First-principles data

| formula | symmetry | case | functional | remark | result | experiment |
|---|---|---|---|---|---|---|
| Cs2Ge2O3 | R-3m, rhombohedral | - | GAM | - | frequency of the lowest Γ-point optical mode (negative values denote imaginary frequencies) -32.47 cm^-1 | - |
| In4NAs3 | R3m | -2.4% biaxial strain in the (0001) plane, other dimensions held | r2SCAN | - | frequency of the lowest Γ-point optical mode (negative values denote imaginary frequencies) 31.57 cm^-1 | - |
| AlB4As5 | R3m, rhombohedral | - | PET-MAD-S 1.6 (machine-learned potential) | - | frequency of the lowest Γ-point optical mode (negative values denote imaginary frequencies) 71.59 cm^-1 | - |
| cubic perovskite BaFeO3 | - | +2.4% (111) biaxial strain | PET-OMat-S (machine-learned potential) | - | frequency of the lowest Γ-point optical mode (negative values denote imaginary frequencies) 144.3 cm^-1 | - |
| RbGaH4 | F-43m | +1% biaxial strain in the (111) plane, other dimensions held | PBEsol | - | frequency of the lowest Γ-point optical mode (negative values denote imaginary frequencies) 75.88 cm^-1; mean clamped-ion dielectric constant 2.786; static refractive index n(0) averaged over directions 1.669; Δn (ne − no) 0.001 | - |
| Ga2PN | P4/mmm, tetragonal | ε_biax = +2.4% in the (001) plane, all other strains zero | PBEsol | - | frequency of the lowest Γ-point optical mode (negative values denote imaginary frequencies) -256.5 cm^-1 | - |
| In4NAs2Sb | I-4 | - | PET-MAD-S 1.6 (machine-learned potential) | - | frequency of the lowest Γ-point optical mode (negative values denote imaginary frequencies) 53.14 cm^-1 | - |
| BaIn2TeSe3 | C2, monoclinic | - | r2SCAN | - | frequency of the lowest Γ-point optical mode (negative values denote imaginary frequencies) 33.18 cm^-1; mean clamped-ion dielectric constant 6.054; static refractive index n(0) averaged over directions 2.461 | - |
| Rh2AlB2 | I4/mmm, tetragonal | - | MACE-MPA-0 (machine-learned potential) | - | frequency of the lowest Γ-point optical mode (negative values denote imaginary frequencies) 117.8 cm^-1 | - |
| AlSiCN | P3m1, trigonal | - | r2SCAN | - | frequency of the lowest Γ-point optical mode (negative values denote imaginary frequencies) 257.8 cm^-1; mean clamped-ion dielectric constant 5.354; static refractive index n(0) averaged over directions 2.314; Δn (ne − no) -0.004 | - |
| La2Ag3AuSi4 | C222 | at 3 GPa | PET-MAD-S 1.6 (machine-learned potential) | - | frequency of the lowest Γ-point optical mode (negative values denote imaginary frequencies) 72.77 cm^-1 | - |
| GaAl4N3As2 | R3m, rhombohedral | - | MACE-MPA-0 (machine-learned potential) | - | frequency of the lowest Γ-point optical mode (negative values denote imaginary frequencies) 30.29 cm^-1 | - |
| AlGa2NAs2 | Imm2, orthorhombic | ε_[100] = +2.25%, uniaxial | LDA | - | frequency of the lowest Γ-point optical mode (negative values denote imaginary frequencies) 65.89 cm^-1 | - |
| AuIn | I4_1/amd, tetragonal | - | PBEsol | - | frequency of the lowest Γ-point optical mode (negative values denote imaginary frequencies) 38.53 cm^-1 | - |
| ThSe2Cl2 | C2/m, monoclinic | +1.5% (001) biaxial strain | MACE-MPA-0+D3(BJ) (machine-learned potential) | - | frequency of the lowest Γ-point optical mode (negative values denote imaginary frequencies) 49.28 cm^-1 | - |
| SrPdH2 | R-3m, rhombohedral | at the lattice parameters of BaPdH2 | PBEsol | - | frequency of the lowest Γ-point optical mode (negative values denote imaginary frequencies) 69.89 cm^-1 | - |
| Ca2AlAsO6 | Fm-3m | - | r2SCAN | - | frequency of the lowest Γ-point optical mode (negative values denote imaginary frequencies) -180.1 cm^-1; mean clamped-ion dielectric constant 3.636; static refractive index n(0) averaged over directions 1.907; Δn (ne − no) 0.000 | - |
| K2InScS4 | P-3m1 | - | HSE06 | - | frequency of the lowest Γ-point optical mode (negative values denote imaginary frequencies) 48.40 cm^-1 | - |
| Rb2TlI3 | Immm | - | LDA | - | frequency of the lowest Γ-point optical mode (negative values denote imaginary frequencies) 23.53 cm^-1; mean clamped-ion dielectric constant 3.981; static refractive index n(0) averaged over directions 1.995 | - |
| arsenic(III) fluoride | Ama2, orthorhombic | - | rVV10 | - | frequency of the lowest Γ-point optical mode (negative values denote imaginary frequencies) 45.55 cm^-1 | - |
| Ra2AsI | R-3m | - | PET-MAD-S 1.6 (machine-learned potential) | - | frequency of the lowest Γ-point optical mode (negative values denote imaginary frequencies) 32.66 cm^-1 | - |
| ZrTa7 | P4/mmm | - | EAM (force field) | - | frequency of the lowest Γ-point optical mode (negative values denote imaginary frequencies) 83.04 cm^-1 | - |
| Zr3S2Se4 | R3 | at 1 GPa | GFN1-xTB (tight binding) | doubtful: it relaxed to a cell whose proportions differ from the given one's by over 8% | frequency of the lowest Γ-point optical mode (negative values denote imaginary frequencies) 50.76 cm^-1 | - |
| Hf4BN3 | Pm-3m, cubic | - | PBEsol | - | frequency of the lowest Γ-point optical mode (negative values denote imaginary frequencies) 149.1 cm^-1 | - |
| wurtsalt ZnZrN2 | - | at 2.5 GPa | PBEsol | - | frequency of the lowest Γ-point optical mode (negative values denote imaginary frequencies) 102.1 cm^-1 | - |
| Li2CaI4 | C2/m | - | PBEsol | - | frequency of the lowest Γ-point optical mode (negative values denote imaginary frequencies) 32.90 cm^-1; mean clamped-ion dielectric constant 3.611; static refractive index n(0) averaged over directions 1.900 | - |
| CdTiTeO6 | P312 | - | PBEsol | - | frequency of the lowest Γ-point optical mode (negative values denote imaginary frequencies) 78.82 cm^-1; mean clamped-ion dielectric constant 5.003; static refractive index n(0) averaged over directions 2.237; Δn (ne − no) -0.331 | - |
| RbSrTlCl6 | P312, trigonal | - | MACE-MPA-0 (machine-learned potential) | - | frequency of the lowest Γ-point optical mode (negative values denote imaginary frequencies) -25.04 cm^-1 | - |
| Ca3MgCu2 | P4/mmm, tetragonal | ε_biax = +1% in the (100) plane, all other strains zero | r2SCAN | - | frequency of the lowest Γ-point optical mode (negative values denote imaginary frequencies) 67.93 cm^-1 | - |
| MgLaZnIn2 | I-4m2, tetragonal | - | PET-MAD-S 1.6 (machine-learned potential) | - | frequency of the lowest Γ-point optical mode (negative values denote imaginary frequencies) 59.14 cm^-1 | - |
| Ruddlesden–Popper Sr3Ti2O7 | - | +1.6% (001) biaxial strain | r2SCAN+D3(BJ)-ATM | - | frequency of the lowest Γ-point optical mode (negative values denote imaginary frequencies) -87.06 cm^-1; mean clamped-ion dielectric constant 4.890; static refractive index n(0) averaged over directions 2.211; Δn (ne − no) -0.028 | unstrained Sr3Ti2O7 (I4/mmm): electronic permittivity 4.7 (powder, infrared reflectivity fit) |
| GaAl2P2Sb | Imm2 | - | PBEsol | - | frequency of the lowest Γ-point optical mode (negative values denote imaginary frequencies) 67.06 cm^-1 | - |